Calculated properties

LuY2La3Sb3As3 (space group Cm) | DFT (r2SCAN) | density of states within about 0.4 eV of the Fermi level 0.119 states/eV per atom
strontium niobium oxide (SrNbO3) (space group R-3c) | rSCAN (remark: doubtful: it includes the strain energy of another functional's geometry) | energy of formation -3.04 eV/atom
calcium scandium gold oxide (Ca2ScAuO6) (space group Fm-3m) | hybrid DFT (HSE06) | energy of formation -1.98 eV/atom
wurtzite beryllium sulfide | DFT-PBEsol | lowest optical phonon at the zone centre (negative if imaginary) 154.3 cm⁻¹ | mean lattice thermal conductivity at 300 K 146.0 W/(m K) | lattice thermal conductivity across the c axis at 300 K 150.2 W/(m K) | lattice thermal conductivity along the c axis at 300 K 137.6 W/(m K) | mean lattice thermal conductivity at 300 K with a single isotope of each element 158.4 W/(m K)
strontium zirconate (space group R-3c) | DFT (r2SCAN) | theoretical band gap 4.25 eV
CdK2Br2Cl2 (space group C2/m), -0.75% biaxial strain in the (001) plane | DFT (LDA) | lowest optical phonon at the zone centre (negative if imaginary) 59.74 cm⁻¹
Nb-Mo-Zn compound Nb2MoZn (space group P4/mmm), -2.25% uniaxial strain along [110], other dimensions held | hybrid DFT (HSE06) (remark: doubtful) | mean Fermi velocity 5.329 10⁵ m/s
strontium scandium oxide (Sr3Sc2O6) (space group I4/mmm), -1.2% biaxial strain in the (001) plane | DFT-PBEsol | lowest optical phonon at the zone centre (negative if imaginary) 70.76 cm⁻¹ | mean electronic relative permittivity 4.106 | long-wavelength refractive index (mean over directions) 2.026 | birefringence (extraordinary less ordinary index) -0.017
ordered Sn0.125Si0.875 (space group Amm2), +2.25% uniaxial strain along [001], other dimensions held | hybrid DFT (HSE06) | theoretical band gap 0.69 eV
Ga2SeS (space group P3m1), +1.5% uniaxial strain along [1-100] | vdW-DF2 | energy relative to the unstrained cell 1.222 meV/atom | uniaxial stress, positive in tension 1.044 GPa
ferroelectric lithium niobate | DFT-PBEsol | elastic constant C44 61.67 GPa | Poisson's ratio (Hill average) 0.258 | longitudinal speed of sound in a polycrystal 6.637 km/s | transverse speed of sound in a polycrystal 3.792 km/s | elastic Debye temperature 572.8 K; vs experiment: C44 59.5 GPa (trigonal ferroelectric, point group 3m, single crystal, 298 K, impedance spectroscopy resonance), Poisson's ratio 0.25, longitudinal speed of sound 6570 m/s, transverse speed of sound 3.777 km/s (trigonal, single crystal, 293 K, Hill average of single-crystal constants, adiabatic, resonance), Debye temperature 503 K
barium iron cobalt phosphide (BaFeCoP2) (space group I-4m2) | DFT (r2SCAN) | density of states within about 0.2 eV of the Fermi level 0.353 states/eV per atom | shear modulus (Hill average) 67.62 GPa | Young's modulus (Hill average) 165.8 GPa | elastic constant C11 220.9 GPa | elastic constant C12 56.98 GPa | elastic constant C13 57.01 GPa
Y3Sc2In2N7 (space group I4/mmm) | SevenNet-l3i5 (machine-learned potential) (remark: doubtful: the cell is unstable against strain in DFT) | shear modulus (Hill average) 96.90 GPa | Young's modulus (Hill average) 242.0 GPa | elastic constant C11 295.9 GPa | elastic constant C12 86.66 GPa | elastic constant C13 100.6 GPa | elastic constant C33 276.8 GPa
SiSn (space group P-6m2), at 1 GPa | B1WC | theoretical band gap 0.86 eV
InGa2Al3Sb6 (space group P3m1), at 1 GPa | DFT-PBEsol (remark: without LO-TO splitting) | top optical phonon 329 cm-1
Sc-Cu-In compound Sc2CuIn (space group P4/mmm) | SG4 | density of states within about 0.2 eV of the Fermi level 0.822 states/eV per atom | mean Fermi velocity 3.031 10⁵ m/s | shear modulus (Hill average) 43.12 GPa | Young's modulus (Hill average) 110.4 GPa | elastic constant C11 123.0 GPa | elastic constant C12 58.89 GPa